Computed values

Crystal & Space group & System & measured & Theory & Remark & Result \\
\hline
Sr2ZrSnO6 & P4/mcc & - & - & LAK & doubtful: it includes the strain energy of another functional's geometry & formation energy per atom -3.12 eV/atom \\
tetragonal HfSi5N8 & I-4 & - & - & DFT-PBE & doubtful & hole effective mass (harmonic mean over directions) 2.157 mₑ \\
orthorhombic ZnSn3O4 & Pmm2 & - & - & PBE0@PBE & - & calculated band gap Eg 1.64 eV \\
monoclinic Pt4B3 & C2/c & - & - & DFT-r2SCAN & - & near-Fermi-level density of states (DOS, window half-width ≈ 0.4 eV) 0.213 states/eV per atom \\
tetragonal InTlSSe & P4/mmm & under biaxial strain of +3.6% in the (100) plane & - & DFT-PBE & - & near-Fermi-level density of states (DOS, window half-width ≈ 0.2 eV) 0.540 states/eV per atom; average Fermi velocity 6.776 10⁵ m/s; total energy per atom referenced to zero strain 13.15 meV atom⁻¹; mean biaxial stress (tension positive) 2.307 GPa \\
rutile MnF2 & P42/mnm & - & volume = 13.11 Å³/atom (diffraction) & DFT-PBEsol & - & atomic volume 13.1 Å3/atom \\
Mo2SSe3 & P3m1 & - & - & HSE06@PBE & - & calculated band gap Eg 1.27 eV \\
NbWMo2Se8 & P3m1 & - & - & GFN1-xTB (tight binding) & - & near-Fermi-level density of states (DOS, window half-width ≈ 0.4 eV) 0.278 states/eV per atom \\
trigonal MoTaVC3 & P3m1 & - & - & DFT-PBEsol & - & formation energy per atom -0.35 eV/atom \\
trigonal HgCdS2 & P3m1 & under biaxial strain of +2.4% in the (10-10) plane & - & DFT-PBEsol & - & cell parameter along the c axis 6.913 Å; D_calc 6.097 g/cm³; average nearest-neighbor distance 2.549 Å; shortest Hg–X distance (X in the first shell) 2.560 Å; longest Hg–neighbour distance in the first coordination sphere 2.570 Å; strain perpendicular to the (10-10) plane -2.715 % \\
monoclinic Sn5Ge4Si & Cm & +3% axial strain in the [010] direction & - & DFT-r2SCAN & - & near-Fermi-level density of states (DOS, window half-width ≈ 0.2 eV) 0.048 states/eV per atom; total energy per atom referenced to zero strain 6.649 meV atom⁻¹; uniaxial stress σ (positive in tension) 2.515 GPa \\
CdAl4O7 & C2/c & - & - & DFT-PBEsol & doubtful & hole effective mass (harmonic mean over directions) 1.534 mₑ \\